First-principles data

When ordered Sn0.5Ge0.5 in P63mc, no. 186 (+2.4% strain applied along the [0001] axis) is calculated with DFT (PBE), the D(E) averaged from about 0.2 eV below to about 0.2 eV above EF is 0.050 states/eV per atom.
We ran hybrid DFT (HSE06) on SnSi3C4 in P3m1 and found that its theoretical direct band gap is 3.563 eV.
We ran DFT (r2SCAN) on delafossite copper indium oxide in R-3m, no. 166 (+2.25% (0001) biaxial strain) and found that its energy relative to the unstrained structure is 8.452 meV per atom and its mean biaxial stress (tension positive) is 4.244 GPa.
We ran DFT (r2SCAN) on β-tin (+2% (001) biaxial strain, out-of-plane dimension fixed) and found that its D(E) averaged from about 0.2 eV below to about 0.2 eV above EF is 0.486 states/eV per atom and its average vF is 12.79 10⁵ m/s.
We ran PW91 on Cu2InGaO4 in P-3m1 (at 12 GPa) (remark: doubtful) and found that its harmonic mean of the directional hole effective masses is 2.945 m0.
When Zr2TlC in P63/mmc is calculated with PET-OMat-S (machine-learned potential), the average volume per atom is 18.7 Å^3/atom.
In experiments on KCl (Fm-3m) at ambient pressure, the volume is 31.08 Å³/atom (298 K, diffraction). When potassium chloride (KCl) in Fm-3m, no. 225 (at 3 GPa) is calculated with r2SCAN+D3(BJ), the average volume per atom is 27.2 Å^3/atom.
When Zr4TaC5 in I4/mmm (-0.8% uniaxial strain along [100]) is calculated with SevenNet-0 (machine-learned potential), the average volume per atom is 12.7 Å^3/atom.
We ran PET-MAD-S 1.6 (machine-learned potential) on cubic perovskite SrNbO3 in Pm-3m, no. 221 and found that its isotropic aggregate VP is 7.142 km s⁻¹, its aggregate shear-wave velocity VS is 3.853 km s⁻¹ and its ΘD (elastic) is 542.1 K.
We ran PET-OMat-S (machine-learned potential) on cobalt zinc oxide (CoZnO2) in P3m1, no. 156 (-2.4% (0001) biaxial strain) and found that its energy relative to the unstrained structure is 9.085 meV per atom and its mean biaxial stress (tension positive) is -4.684 GPa.
When intermetallic Ag2MnSn in Fm-3m, no. 225 is calculated with DFT-LDA, the D(E) averaged from about 0.2 eV below to about 0.2 eV above EF is 0.382 states/eV per atom, the average vF is 6.379 10⁵ m/s, the electron spin polarization in an energy window around EF is -36.04 % and the max. atomic spin moment ms is 3.721 μB.
When HfPtSi in Pnma (+1.5% biaxial strain in the (001) plane) is calculated with AM05, the energy relative to the unstrained structure is 7.891 meV per atom and the mean biaxial stress (tension positive) is 5.313 GPa.
We ran DFT (PBE) on Sr2Cu2SiGe in Pmm2, no. 25 (remark: doubtful: it includes the strain energy of another functional's geometry) and found that its formation energy from the elements is -0.36 eV/atom.
We ran GW (G0W0 from PBE) on MgZnSSe in P3m1 and found that its theoretical E_gap is 2.85 eV.
We ran PBE+D3(BJ) on Bi2IBr in Cm (+3% shear strain between [100] and [010]) and found that its mean NN distance is 3.006 angstrom, its distance from bismuth to the closest atom in its first coordination shell is 2.936 angstrom and its d_max from Bi to its first coordination shell is 3.123 angstrom.
In experiments on WO3 (P4/nmm), a = 5.303, c = 3.935 Å (diffraction). In experiments on WO3 (monoclinic, P21/c), the density is 7.2 g/cm³. We ran DFT (PBEsol) on alpha-tungstic oxide in P4/nmm, no. 129 and found that its unit-cell edge length a is 5.338 angstrom, its unit cell dimension c is 3.914 angstrom, its D_calc is 6.905 g/cc, its mean NN distance is 1.837 angstrom, its distance from oxygen to the closest atom in its first coordination shell is 1.772 angstrom and its d_max from O to its first coordination shell is 1.901 angstrom.
When barium strontium ruthenium oxide (BaSrRu2O6) in P4/mmm, no. 123 (-4.5% (001) biaxial strain) is calculated with DFT (PBE), the unit-cell edge length a is 3.830 angstrom, the unit cell dimension c is 8.468 angstrom, the D_calc is 6.992 g/cc, the mean NN distance is 2.114 angstrom, the distance from oxygen to the closest atom in its first coordination shell is 1.915 angstrom and the d_max from O to its first coordination shell is 2.145 angstrom.
When a nanosheet of bismuth trisulfide (Bi2S3) is calculated with DFT (PBEsol), the average in-plane Young's modulus Y2D is 35.16 N/m.
When ordered Mg0.5Cd0.5Se in R3m, no. 160 (-0.5% (10-10) biaxial strain) is calculated with DFT (PBEsol), the average volume per atom is 27.1 Å^3/atom.
When rubidium gold selenide (RbAuSe) in Cmcm, no. 63 (+1.6% (100) biaxial strain) is calculated with DFT (PBEsol), the d_max from Se to its first coordination shell is 2.425 angstrom and the strain component in the direction normal to (100) is -0.101 %.
When PtPd2 in P-3m1 (on the lattice of PtNi2) is calculated with DFT (PBE), the D(E) averaged from about 0.2 eV below to about 0.2 eV above EF is 1.399 states/eV per atom and the average vF is 4.069 10⁵ m/s.
When GeMnO3 in R-3, no. 148 (in the GeTiO3 lattice) is calculated with LDA+U, the theoretical E_gap is 0.26 eV.
We ran HSE06@PBE on Bi3SbSTe5 in P1, no. 1 ([010]–[100] shear strain: +2.25%) and found that its theoretical direct band gap is 0.589 eV.
We ran optB88-vdW on La2PN in P4/mmm, no. 123 and found that its second-order elastic constant C44 is 45.68 GPa, its Poisson's ratio (Voigt–Reuss–Hill average) is 0.233, its isotropic aggregate VP is 5.260 km s⁻¹, its aggregate shear-wave velocity VS is 3.105 km s⁻¹ and its ΘD (elastic) is 356.9 K.